First-principles data

BaSO4 (space group Pnma) by MACE-MPA-0 (machine-learned potential) → volume per atom 15.2 Å^3/atom; vs lab value: volume 14.44 Å³/atom (293 K, diffraction)
ScTaO₄ (space group Pmn2₁) by DFT (PBEsol) → heat of formation -3.14 eV per atom
A15 V₃Ge (space group Pm3̄n) by DFT (PBEsol) → DOS within ~0.4 eV of EF 1.275 states/eV per atom
Pb₂CdI₆ (space group P3̄1m) by HSE06+D3 → unit-cell parameter a 7.828 Å, lattice parameter c 7.156 Å, crystal density 5.633 g/cm^3, mean NN distance 3.072 Å, average layer-to-layer distance 7.156 Å
Cd2HgTe3 (space group Cc), (010) surface, 20.7 Å film by DFT (PBEsol) → EA 4.46 eV
(101̄0)-oriented ScHfP₂ surface (space group R3̄m), 4.2 Å film by r²SCAN+SOC → DOS within ~0.2 eV of EF 0.472 states/eV per atom
stibnite (Sb₂S₃), palladium dopant on an antimony site (3-fold site), 1 in 16 by r²SCAN+rVV10 (remark: doubtful: the moment doesn't fit the electron count, so bands are partly filled on this k-mesh) → M_tot per cell 0.811 Bohr magnetons, maximum local spin moment 0.088 Bohr magnetons
RbCrSe2 (space group R3m), (11-20) surface, 3.8 Å film by r2SCAN meta-GGA → surface formation energy 0.30 J/m²
CaZn₄Si₃ (space group P4/mmm), neutral interstitial silicon, 32-atom cell by PBEsol+D3(BJ) → DOS within ~0.4 eV of EF 0.238 states/eV per atom
Co₂PtCu₅ (space group Cmmm), manganese dopant on a cobalt site (next to 2 Co and 10 Cu), 1 in 8 by HSE06 hybrid DFT → ΔE_sub -0.03 eV
ScZrP₂ (space group P4/mmm) by r2SCAN meta-GGA → heat of formation -1.64 eV per atom
(100)-oriented Nb₂CuSi₂ surface (space group Immm), 5.5 Å film by r2SCAN meta-GGA → surface formation energy 2.62 J/m²
Zr₂TaSi₂ (space group P4/mbm) by r2SCAN meta-GGA → DOS within ~0.2 eV of EF 0.382 states/eV per atom
(100)-oriented Ti₂NbAl₅ surface (space group I4/mmm), 5.9 Å film by r2SCAN meta-GGA → E_vac − EF 4.34 eV
Ti₅V₇ (space group P3̄m1) by PET-OMat-S (machine-learned potential) (remark: without LO-TO splitting) → ω_max(Γ) 311 cm-1
Rh4Co (space group C2/m) by r2SCAN meta-GGA → separation of the closest pair of atoms 2.605 Å
CaMgYZn (space group F-43m), (110) surface, 10.4 Å film by DFT-LDA → E_vac − EF 3.58 eV
Tl2HSBr (space group P21/m), (100) surface, 12.0 Å film by DFT (PBEsol) → surface formation energy 0.10 J/m²
ZnSe, iridium dopant on a zinc site, 1 in 16 by DFT (PBEsol) → theoretical largest eigenvalue gap in the neighborhood of the Fermi level 0.277 eV, theoretical energy separation between the highest filled and lowest empty states 0.277 eV; vs lab value: undoped ZnSe (cubic, F-43m): band gap 2.67 eV (300 K)
MoPtPd, (110)-oriented slab, about 11 Å thick (on the ordered crystal's own axes), with Au for the outermost Pd by SG4 → DOS within ~0.2 eV of EF 0.709 states/eV per atom
BaYNO (space group Pca21), (100) surface, 10.7 Å film by SevenNet-0+D3(BJ) (machine-learned potential) → surface formation energy 0.89 J/m²
Cs4CdNi3F12 (space group R-3m), neutral Cs vacancy (site 2 of 2), 40-atom cell by r2SCAN meta-GGA → mean outward relaxation of the nearest neighbours around the defect 0.019 Å, largest displacement of a host atom 0.192 Å
La2Au (space group Pnma), (001) surface, 14.1 Å film by SG4 → E_vac − EF 2.45 eV
BaVSn₂F₈ (space group P1̄) by SevenNet-l3i5 (machine-learned potential) → volume per atom 17.4 Å^3/atom